CuIr3Tm2 (space group R-3m) / PBEsol / volume: 16.6 Å³ per atom
As2HfO7 (space group R-3) / HSE06 / volume: 17.4 Å³ per atom
antifluorite Li2Se (space group Fm-3m) / r²SCAN / volume: 17.9 Å³ per atom; vs expt.: volume = 18.05 Å³/atom (diffraction)
Ba2CoO6Sb (space group Fm-3m), nonmagnetic calculation / r2SCAN+U / volume: 12.7 Å³ per atom
CsH2P (space group P21/m) / r²SCAN / volume: 26.6 Å³ per atom
gamma-CrHO2 (space group Cmc21) / r2SCAN+rVV10 / volume: 8.7 Å³ per atom; vs expt.: CrHO2 (Pmn21): volume = 7.70 Å³/atom (diffraction)
F5Na2Ni (space group C2/c) / r2SCAN+U / volume: 12.6 Å³ per atom
Ca2Mn6P6Sr (space group R-3) / r2SCAN+rVV10 / volume: 19.8 Å³ per atom
MoN (space group Pnma) / PBEsol / volume: 9.8 Å³ per atom; vs expt.: MoN (P63mc): volume = 10.01 Å³/atom (diffraction)
C3CaCo3La3 (space group Pmmm) / r²SCAN / volume: 20.3 Å³ per atom
AsTi3 (space group Pm-3n) / PBE / volume: 15.8 Å³ per atom
Ag3F12K5 (space group P-1) / r²SCAN / volume: 16.9 Å³ per atom
LiMnAlAs2 (space group P-4m2) / r²SCAN / volume: 21.6 Å³ per atom
CrLiO4V (space group Imma) / r²SCAN / volume: 9.9 Å³ per atom
CaSn (space group Cmcm) / r²SCAN / volume: 30.3 Å³ per atom
Co2Mn2Si4Th3 (space group Immm) / r²SCAN / volume: 18.5 Å³ per atom
HfO3Zn (space group R3c) / HSE06 / volume: 11.6 Å³ per atom
Ba4Nb2O9 (space group P-3m1) / HSE06 / volume: 16.9 Å³ per atom
LiPS4Zn (space group I-4) / r2SCANh / volume: 21.3 Å³ per atom; vs expt.: volume = 20.96 Å³/atom (diffraction)
AlO4Ru (space group C2/m) / r2SCAN+rVV10 / volume: 9.7 Å³ per atom
La4Tc3O12 (space group R-3) / r²SCAN / volume: 12.7 Å³ per atom
AlScSi (space group I41md) / r²SCAN / volume: 18.4 Å³ per atom
F6KNaNi2 (space group Cmcm) / r²SCAN / volume: 12.1 Å³ per atom
BDyS3 (space group R-3) / r2SCAN+rVV10 / volume: 21.3 Å³ per atom
LuNi2Tl (space group Fm-3m) / r²SCAN / volume: 16.4 Å³ per atom
F7FeRe (space group Cm) / r2SCAN+U / volume: 14.2 Å³ per atom
B3ErV (space group P21/m) / PBE / volume: 10.8 Å³ per atom
Na6O(SO3)(SO4) (space group R3m) / r²SCAN / volume: 13.8 Å³ per atom
Bi2Na2O5Sr (space group P1) / r2SCAN+rVV10 / volume: 15.7 Å³ per atom
CrNaOS (space group I41md) / r²SCAN / volume: 13.6 Å³ per atom
La3Pt3Th4 (space group P63mc) / r²SCAN / volume: 29.2 Å³ per atom
KTl (space group R32) / r²SCAN / volume: 44.3 Å³ per atom